Simulation summary

compound & space group & system & observed & method & remark & result \\
\hline
Ga$_2$In$_2$N$_3$As & Pm, #6 & - & - & PET-OMAD-S (machine-learned potential) & - & bulk modulus 113 GPa \\
rutile (TiO$_2$) & - & under biaxial strain of -0.5% in the (001) plane & unstrained TiO2 (rutile, P42/mnm): highest zone-centre phonon 826 cm⁻¹ (Raman) & r2SCAN & without LO-TO splitting & highest zone-center phonon 821 cm⁻¹ \\
BiTb$_2$O$_2$ & I4/mmm, #139 & under biaxial strain of +3% in the (100) plane & - & PBE & - & magnetic moment 2.4 μB per atom \\
rutile GeO$_2$ & P4$_2$/mnm, #136 & under biaxial strain of +2.25% in the (110) plane & unstrained GeO2 (rutile-type, P42/mnm): highest zone-centre phonon 873 cm⁻¹ (300 K, micro-Raman spectroscopy) & rigid-ion Morse (force field) & without LO-TO splitting & highest zone-center phonon 942 cm⁻¹ \\
VWHf$_2$O$_8$ & Cmmm, #65 & under biaxial strain of -1% in the (100) plane & - & r2SCAN & - & magnetic moment 0.2 μB per atom \\
BiFeSrBaO$_6$ & F$\bar{4}$3m, #216 & under biaxial strain of +3.6% in the (001) plane & - & LDA & not the ground state; doubtful & density of states within about 0.2 eV of the Fermi level 0.068 states/eV per atom; spin polarisation near the Fermi level -51.36 % \\
bcc Ba & - & - & shear modulus 4.86 GPa (bcc, 298 K, annealed), Young's modulus 12.65 GPa (polycrystal, 298 K), C11 12.6 GPa (single crystal), C12 8 GPa (single crystal) & PW91 & - & density of states within about 0.2 eV of the Fermi level 1.253 states/eV per atom; mean Fermi velocity 3.796 10⁵ m/s; shear modulus (Hill average) 5.82 GPa; Young's modulus (Hill average) 14.38 GPa; elastic constant C11 12.16 GPa; elastic constant C12 7.47 GPa \\
InAlHf2O6 & P4/mmm & - & - & LDA & doubtful: it includes the strain energy of another functional's geometry & formation energy -2.6 eV per atom \\
Bi$_3$ZnMn$_2$Sr$_2$ & I4mm, #107 & - & - & SevenNet-0 (machine-learned potential) & - & volume 30 Å³ per atom \\
8H-SiC & - & under biaxial strain of +1.6% in the (10$\bar{1}$0) plane & unstrained SiC (8H, P63mc): band gap 2.86 eV (indirect, exciton gap) & WC & - & calculated band gap 1.5 eV \\
MnGeO$_2$ & P4mm, #99 & - & - & LDA+U & - & density of states within about 0.2 eV of the Fermi level 0.247 states/eV per atom; mean Fermi velocity 4.149 10⁵ m/s; spin polarisation near the Fermi level -40.15 %; largest spin moment on one atom 4.146 μB \\
SnSiGe2 & P3m1 & P3m1 order with 17% unlike pairs & - & LAK & doubtful: it includes the strain energy of another functional's geometry & formation energy 0.1 eV per atom \\
WSTe & R3m, #160 & - & - & PBE+D3(BJ) & - & volume 20 Å³ per atom \\
ordered Ga$_{0.5}$Al$_{1.5}$O$_3$ & R$\bar{3}$, #148 & R$\bar{3}$ chemical order, 12% hetero-pairs & - & PBE & - & density 4.508 g/cm³; mean distance to the nearest neighbour 1.882 Å; lattice constant a 4.870 Å; lattice constant c 26.55 Å \\
Zn$_4$Fe$_3$ & C2/m, #12 & - & - & PBEsol & - & magnetic moment 0.9 μB per atom \\
Fe$_{17}$Tm$_2$B$_3$ & R$\bar{3}$m, #166 & - & - & PBE & - & lattice constant a 8.666 Å; lattice constant c 12.50 Å \\
ordered Sn$_{0.5}$Ge$_{0.5}$O$_2$ & Cmmm, #65 & - & - & CHGNet 0.3.0 (machine-learned potential) & - & bulk modulus 180 GPa \\
P-AuBr & - & - & - & PBE+D3(BJ) & - & lowest optical phonon at the zone centre (negative if imaginary) 21.18 cm⁻¹; mean electronic relative permittivity 6.322; long-wavelength refractive index (mean over directions) 2.514 \\
C54 TiGe$_2$ & Fddd, #70 & under biaxial strain of -2.25% in the (001) plane & - & r2SCAN & - & longest distance from Ge to its first shell of neighbours 2.838 Å; strain normal to the (001) plane 1.067 % \\
wurtzite LiBr & P6$_3$mc, #186 & - & LiBr (Fm-3m): volume 20.81 Å³/atom (diffraction) & PET-OMat-S (machine-learned potential) & - & volume 26 Å³ per atom \\
ScB7N8 & Cm & +1% uniaxial strain along [010] & - & GFN1-xTB (tight binding) & - & volume 9 Å³ per atom \\
Mo$_3$Hf$_3$CN$_5$ & P3m1, #156 & - & - & PBE & - & density of states within about 0.4 eV of the Fermi level 0.498 states/eV per atom \\
zinc-blende CdTe & - & - & band gap 1.45 eV (298 K) & rSCAN & - & calculated band gap 1.1 eV \\
BaCaHf2O6 & Amm2 & - & - & PBEsol & doubtful: two programs disagree under PBEsol & formation energy -3.4 eV per atom \\
AlGa$_5$N$_6$ & Cm, #8 & - & - & GFN1-xTB (tight binding) & - & shear modulus (Hill average) 52.04 GPa; Young's modulus (Hill average) 132.6 GPa; Poisson's ratio (Hill average) 0.274; Vickers hardness (empirical estimate) 7.858 GPa; longitudinal speed of sound in a polycrystal 5.809 km/s; transverse speed of sound in a polycrystal 3.243 km/s \\
WSSe & - & 2D sheet, +4% uniaxial strain along the shortest lattice vector & - & r2SCAN & - & electron affinity 4.1 eV \\
Hf$_2$ScNaO$_6$ & I$\bar{4}$2m, #121 & - & - & PBE & - & volume 13 Å³ per atom \\
Zn$_2$MgO$_3$ & P3m1, #156 & under biaxial strain of -1% in the (0001) plane & - & PBEsol & - & strain normal to the (0001) plane 1.057 % \\
ScYSi$_2$O$_7$ & C2, #5 & under biaxial strain of +1.2% in the (001) plane & - & r2SCAN+D3(BJ)-ATM & doubtful & hole mass (harmonic mean over directions) 2.222 m_e \\
Ta$_2$O$_5$ & Cmmm, #65 & +1.5% axial strain in the [001] direction & unstrained Ta2O5 (phase not stated): density 8.2 g/cm³ (printed as specific gravity) & PBE & - & lattice constant a 3.852 Å; lattice constant b 13.11 Å; lattice constant c 3.935 Å; density 7.384 g/cm³; mean distance to the nearest neighbour 1.949 Å; shortest distance from O to its first shell of neighbours 1.906 Å \\
FeLiS$_2$O$_8$ & C2/m, #12 & external pressure of 6 GPa & - & PBEsol & - & lattice constant a 7.655 Å; lattice constant b 5.156 Å; lattice constant c 6.079 Å; density 3.528 g/cm³; mean distance to the nearest neighbour 1.550 Å; shortest distance from S to its first shell of neighbours 1.433 Å \\
Ti5W3C4 & R3m & - & - & PET-MAD-S 1.6 (machine-learned potential) & - & bulk modulus 198 GPa \\